First-principles data

Q: What does PET-MAD-S 1.6 (machine-learned potential) give for Li₂BiPF₁₂ [P-1] (remark: without LO-TO splitting)?
A: The highest zone-center phonon is 849 cm⁻¹.

Q: What does r²SCAN give for magnesium metasilicate (MgSiO₃) [R32] (remark: without LO-TO splitting)?
A: The highest zone-center phonon is 843 cm⁻¹.
When MgSiO3 (R-3) is measured, the highest zone-centre phonon is 802 cm⁻¹ (powder, 293 K, Raman spectroscopy).

Task: estimate the PET-OMat-S (machine-learned potential) result for Be₃PbS₂Se₂ [R3m] (remark: without LO-TO splitting).
Answer: highest zone-center phonon 531 cm⁻¹

Q: What does GGA-PBEsol give for Zr₄Nb₂CN₅ [Pm] ((100) in-plane biaxial strain of -1%)?
A: The density of states within about 0.4 eV of the Fermi level is 0.335 states/eV per atom, the energy relative to the unstrained cell is 3.938 meV/atom and the mean in-plane stress, positive in tension is -5.358 GPa.